Computed values

Within PBEsol, cubic Ag7PrO12 (Im-3, #204) (uniaxial strain ∥ [110]: +2.25%, transverse dimensions constant) is found to have a N(E) within ~0.4 eV of E_F of 0.362 states/eV per atom, a strain-induced change in total energy of 3.805 meV/atom and a uniaxial stress (tension positive) of 4.821 GPa. Within WC, Ruddlesden–Popper Sr3V2O7 (I4/mmm) is found to have a magnetization M of 0.0 Bohr magnetons per atom. Within HSE06, rhombohedral Al4As3Sb (R3m, #160) (uniaxial strain ∥ [0001]: +2%, transverse dimensions constant) is found to have an electron effective mass of 0.32 m0. Within r2SCAN+D3(BJ), triclinic C4H5N3O5 (P-1, #2) is found to have a softest optical mode frequency at q = 0 (negative if unstable) of 68.38 1/cm. tetragonal VTiGe (I4/mmm, #139) (+6.75% [100]/[001] shear strain) was studied in PBEsol, where its theoretical bandgap equals 0.0 eV. Within PET-MAD-S 1.6 (machine-learned potential), Hf2ZrTiN4 (C2/m) (+1.5% biaxial strain in the (100) plane) is found to have a volume per atom of 11 A^3/atom. Within PBEsol, tetragonal CuPt4CoRu2 (P4/mmm, #123) (-1.5% (001) biaxial strain) (remark: doubtful) is found to have a magnetocrystalline anisotropy per atom (positive favours an easy axis over an easy plane) of -0.118 meV/atom. Within TASK, tetragonal AgH4WNS4 (I-4, #82) is found to have an absorption edge at α = 10 μm⁻¹ of 2.518 eV, a R(589 nm) of 20.27 %, a refractive index at a wavelength of 589 nm of 2.638, an optical extinction coefficient at a wavelength of 589 nm of 0.000, a refractive index at a wavelength of 193 nm of 1.960 and an optical extinction coefficient at a wavelength of 193 nm of 1.209. tetragonal Nd2S2Te (I4/mmm, #139) was studied in PET-OMat-S (machine-learned potential), where its volume per atom equals 30 A^3/atom. In experiments on Nd2S2Te (P-3m1), the volume is 28.33 Å³/atom (diffraction). Within rev-vdW-DF2, monoclinic SnMnS3 (P21/m, #11) (FM) is found to have a volume per atom of 23 A^3/atom. Within HSE06, tetragonal ZnPd3Sc4 (P4/mmm, #123) is found to have a theoretical bandgap of 0.0 eV. trigonal Sn4Ag3Co (P-3m1, #164) was studied in r²SCAN, where its mass per unit volume equals 8.383 g/cm^3, its average distance from each atom to its closest neighbor equals 2.704 angstrom, its lattice parameter a equals 4.179 angstrom, its lattice parameter c equals 11.23 angstrom and its ⟨d_NN⟩ (Ag site, 8-fold coordination) equals 2.856 angstrom. Within MACE-MPA-0 (machine-learned potential), tetragonal Bi4Ta3 (I4/mmm, #139) is found to have a Hill-averaged shear modulus G_H of 9.91 GPa, a modulus of elasticity (Hill average) of 26.32 GPa, a C11 of 82.15 GPa, a C12 of 46.57 GPa, a C13 of 12.32 GPa and a C33 of 15.46 GPa. monoclinic Zn2Sr4N2AsP (Pm, #6) was studied in PBEsol, where its volume per atom equals 22 A^3/atom. hexagonal Co3Re (P63/mmc, #194) (cell parameters taken from ReIr3) was studied in r²SCAN, where its magnetization M equals 1.4 Bohr magnetons per atom. Within PBEsol, tetragonal TaCrSr2O6 (P4/mbm, #127) (nonmagnetic calculation) is found to have a ΔE vs. ferromagnetic start of 601.4 meV per Cr atom. Within r2SCAN+D3(BJ), ZrTaSe2Te2 (P-3m1) (at 0.5 GPa) is found to have a volume per atom of 26 A^3/atom. monoclinic AlGa2PSe3 (Cm, #8) was studied in GW (G₀W₀@r2SCAN), where its theoretical bandgap equals 1.9 eV. ErNiGa5 (P4/mmm) (on the lattice of ScNiGa5) was studied in PBEsol, where its N(E) within ~0.2 eV of E_F equals 1.292 states/eV per atom, its spin polarisation of the electronic states near the Fermi level equals -78.43 % and its max. atomic spin moment m_s equals 2.460 Bohr magnetons. Within r²SCAN, triclinic ZrIn4Te4 (P-1, #2) is found to have a theoretical minimum direct band gap of 0.260 eV. Within SCAN, BaHfAs2 (P63/mmc) is found to have a N(E) within ~0.2 eV of E_F of 0.150 states/eV per atom. In5AlSb6 (Pm) was studied in r²SCAN, where its electron effective mass equals 0.02 m0. trigonal AgMgCl3 (P-31m, #162) was studied in PBEsol, where its heat of formation equals -1.3 eV/atom. monoclinic Si5GeSb8 (Cc, #9) was studied in PBEsol, where its mass per unit volume equals 4.962 g/cm^3, its average distance from each atom to its closest neighbor equals 2.614 angstrom, its lattice parameter a equals 10.84 angstrom, its unit cell dimension b equals 18.95 angstrom, its lattice parameter c equals 7.738 angstrom and its angle between the a and c axes of the conventional cell equals 90.22 degrees. Within TPSS, ZrMo2Se8 (P-3m1) is found to have a theoretical minimum direct band gap of 0.400 eV. monoclinic MnTiO4 (P21/c, #14) (-1% (001) biaxial strain) was studied in HSE06, where its theoretical minimum direct band gap equals 2.222 eV and its max. atomic spin moment m_s equals 2.883 Bohr magnetons. Within GW (G₀W₀@PBEsol), tetragonal NbGaBa2O6 (P4/mmm, #123) is found to have a theoretical minimum direct band gap of 2.743 eV. trigonal Cu2AgNi3 (P3m1, #156) was studied in PBEsol+SOC, where its N(E) within ~0.2 eV of E_F equals 1.054 states/eV per atom, its max. atomic spin moment m_s equals 0.528 Bohr magnetons and its maximum absolute local orbital moment equals 0.048 Bohr magnetons. Within MACE-MPA-0 (machine-learned potential), tetragonal Co2PtGe2 (P4/mbm, #127) is found to have a softest optical mode frequency at q = 0 (negative if unstable) of 30.82 1/cm. monoclinic Pb2SiGe2 (Cm, #8) (uniaxial strain ∥ [100]: +2%, transverse dimensions constant) was studied in PBEsol (remark: doubtful: the k-mesh, or the interpolation on it, may be too coarse), where its N(E) within ~0.2 eV of E_F equals 0.180 states/eV per atom. Within HSE12, trigonal HfSrSb2O8 (P-3, #147) (cell parameters taken from SrHfP2O8) is found to have a theoretical bandgap of 4.3 eV. Within SevenNet-l3i5 (machine-learned potential), Cu3Se2 (R32) (remark: without LO-TO splitting) is found to have a top zone-centre optical mode of 198 1/cm.